Simulation summary

| compound | space group | system | functional | remark | result | expt. |
|---|---|---|---|---|---|---|
| Ba2LaTaO6 | C2/m | +2% biaxial strain in the (001) plane, other dimensions held | PBEsol | - | average nearest-neighbor distance 2.196 angstrom; distance from oxygen to the closest atom in its first coordination shell 2.018 angstrom; longest O bond length in the first coordination shell 2.021 angstrom | - |
| AlN4Y3 | R-3m, No. 166 | - | SevenNet-0 (machine-learned potential) | - | G_VRH 74.14 GPa; E_VRH 194.6 GPa; elastic modulus C11 261.6 GPa; elastic modulus C12 137.7 GPa; elastic modulus C13 114.3 GPa; elastic modulus C33 298.6 GPa | - |
| ordered Sc0.5In0.5N | P3m1, No. 156 | - | PBEsol | doubtful | harmonic mean of the directional hole effective masses 0.589 m0 | - |
| Al2BiO6Sc | R3, No. 146 | biaxially strained by +3% in the (0001) plane, cell otherwise fixed | PBE | - | harmonic mean of the directional hole effective masses 2.046 m0; energy relative to the unstrained structure 24.76 meV per atom; ⟨σ∥⟩ (tension positive) 11.93 GPa | - |
| LiNaS6Ta2 | Cmmm, No. 65 | - | MACE-MPA-0 (machine-learned potential) | - | G_VRH 34.73 GPa; E_VRH 89.63 GPa; Hill-averaged Poisson ratio 0.290; polycrystalline P-wave velocity 5.026 km s⁻¹; vt (polycrystal) 2.732 km s⁻¹; elastic Debye temperature θD 329.7 K | - |
| 2H-silicon carbide | P63mc, No. 186 | - | GW (G0W0 from PBE) | - | calculated VBM–CBM gap 3.13 eV | band gap 3.3 eV (2H, 298 K, indirect, approximate) |
| Al3GaInN5 | R3m, No. 160 | (0001)-plane biaxial strain: +2% | MACE-MPA-0 (machine-learned potential) | - | energy relative to the unstrained structure 11.43 meV per atom; ⟨σ∥⟩ (tension positive) 7.585 GPa | - |
| KS2Y | R-3m, No. 166 | uniaxial strain ε = +0.5% along [11-20] | WC | - | calculated direct band gap 2.854 eV | - |
| ordered Si0.5Ge0.5 | R-3m, No. 166 | - | PBEsol | - | length of lattice vector a 3.929 angstrom; c 19.26 angstrom; D_calc 3.898 g/cm3; average nearest-neighbor distance 2.397 angstrom; closest interatomic contact involving silicon 2.387 angstrom | - |
| Rb2PtS2 | Immm | -3% biaxial strain in the (001) plane | PBE | - | length of lattice vector a 3.578 angstrom; unit-cell edge length b 7.154 angstrom; c 10.19 angstrom; D_calc 5.476 g/cm3; average nearest-neighbor distance 2.763 angstrom; distance from sulfur to the closest atom in its first coordination shell 2.367 angstrom | Rb2PtS2 (Immm): a = 3.64, b = 7.33, c = 9.87 Å (diffraction, on the paper's own axes) |
| ordered Ti0.5Zr0.5S2 | P3m1, No. 156 | uniaxial strain ε = +0.75% along [11-20] | PBE+D3(BJ) | doubtful: the gap is so narrow that the bands may be inverted | harmonic mean of the directional hole effective masses 0.572 m0 | - |
| Ag2GeHgS4 | I-4, No. 82 | - | PBE+D3(BJ) | - | cell volume per atom 23.1 Å^3/atom | - |